Calculated properties

We ran r2SCAN+rVV10 on a neutral vacant tin site in Al2SnO4 [Ama2] (supercell of 42 atoms) and found that its theoretical largest Eg near the Fermi energy is 2.632 eV and its theoretical occupied-unoccupied gap is 1.295 eV. We ran HSE06 hybrid DFT on a neutral vacant silicon site (4-fold site) in NiPtTi2Si2 [R3m] (supercell of 24 atoms) and found that its theoretical largest Eg near the Fermi energy is 0.386 eV and its theoretical occupied-unoccupied gap is 0.067 eV. When a neutral cadmium antisite on the zinc site (site 1 of 3) in Zn3HgCd2S6 [Pm] (supercell of 24 atoms) is calculated with HSE06 hybrid DFT, the theoretical largest Eg near the Fermi energy is 1.979 eV and the theoretical occupied-unoccupied gap is 1.979 eV. When a substitutional iron impurity at the manganese site in MnCaF6 [Fm-3m] (1-in-4 replacement) is calculated with WC (remark: doubtful), the theoretical largest Eg near the Fermi energy is 1.060 eV. When a substitutional antimony impurity at the phosphorus site in wurtzite-derived Zn2PN3 (with 25% antimony) is calculated with HSE06 hybrid DFT, the theoretical largest Eg near the Fermi energy is 3.232 eV and the theoretical occupied-unoccupied gap is 3.232 eV. Experiment gives Zn2PN3 (Cmc21) an optical gap of 3.7 eV (at an unstated temperature, by diffuse reflectance spectroscopy, on a powder). When AlIn2VO6 [R3] is calculated with r2SCAN+rVV10, the theoretical largest Eg near the Fermi energy is 2.035 eV and the theoretical occupied-unoccupied gap is 0.571 eV. We ran HSE06 hybrid DFT on Al3In2P2Sb3 [Cm] and found that its theoretical largest Eg near the Fermi energy is 0.426 eV and its theoretical occupied-unoccupied gap is 0.426 eV. We ran DFT (PBEsol) on a sheet of H2Cd2O3 and found that its theoretical largest Eg near the Fermi energy is 0.995 eV and its theoretical occupied-unoccupied gap is 0.995 eV. We ran r2SCAN meta-GGA on a substitutional bromine impurity at the chlorine site (site 2 of 3) in Nb2Cs5S4Cl9 [Immm] (1-in-18 replacement) and found that its theoretical largest Eg near the Fermi energy is 1.959 eV and its theoretical occupied-unoccupied gap is 1.959 eV. We ran r2SCAN50 on Zn3CdSe4 [P-4m2] and found that its theoretical largest Eg near the Fermi energy is 4.626 eV and its theoretical occupied-unoccupied gap is 4.626 eV. As measured, Zn3CdSe4 (alloy, F-43m) has a band gap of 2.46 eV (film, 15 K, photoluminescence). When ZnBeSe2 [Cm] is calculated with HSE12, the theoretical largest Eg near the Fermi energy is 3.825 eV and the theoretical occupied-unoccupied gap is 3.825 eV. We ran HSE06 hybrid DFT on a substitutional silver impurity at the sodium site in NaH3PNO3 [P63] (1-in-6 replacement) (remark: doubtful: the cell isn't fully relaxed) and found that its theoretical largest Eg near the Fermi energy is 5.796 eV and its theoretical occupied-unoccupied gap is 5.796 eV.